DFT results

orthorhombic Na2ZnVF7 in Imma by PBE+U → formation energy -3.01 eV/atom
trigonal K2NaNb3Se9 in P3m1 by MACE-MPA-0+D3(BJ) (machine-learned potential) → formation energy -0.74 eV/atom
D022 TaGa3 by PBEsol → density of states within about 0.2 eV of the Fermi level 0.194 states/eV per atom, mean Fermi velocity 3.753 10⁵ m/s, Drude plasma energy (mean over directions) 2.625 eV, Drude plasma energy (in the basal plane) 2.628 eV, Drude plasma energy (along c) 2.618 eV, resistivity times mean free path, ρλ (mean over directions) 37.45 10⁻¹⁶ Ω m²
rutile (TiO2), under uniaxial strain of -0.8% in the [001] direction by PBE → mean transverse strain 0.273 %
Rh7Ni2Zn3C3 in Pmma by PBE → volume 12.1 Å³/atom
orthorhombic Ni2GeSi in Pmn2_1 by RPBE → density of states within about 0.2 eV of the Fermi level 0.323 states/eV per atom
orthorhombic Co3Ni3Cd2N2 in Pmmm, under uniaxial strain of +3% in the [100] direction by PBEsol → net magnetic moment 0.34 μB/atom
monoclinic Pt3PdGeSi3 in Pm by r²SCAN → density of states within about 0.2 eV of the Fermi level 0.232 states/eV per atom
Ge2SSe in R-3m by PBE → formation energy -0.24 eV/atom
trigonal LiCuB2Si2 in P-3m1 by TPSS (remark: doubtful: it includes the strain energy of another functional's geometry) → formation energy 0.14 eV/atom
monoclinic PtPdNi2Ge4 in Pm, under uniaxial strain of -3% in the [001] direction by PBE → lattice constant a 5.657 Å, lattice constant b 3.652 Å, lattice constant c 5.884 Å, density 9.691 g/cm³, mean distance to the nearest neighbour 2.438 Å, shortest distance from Ni to its first shell of neighbours 2.440 Å
hcp Co in P63/mmc, +1.6% biaxial strain in the (0001) plane by WC → density of states within about 0.2 eV of the Fermi level 0.824 states/eV per atom, spin polarisation near the Fermi level -62.64 %, largest spin moment on one atom 1.612 μB; vs experimental value: unstrained Co (P63/mmc): ordered moment 1.71 μB (powder, for Co)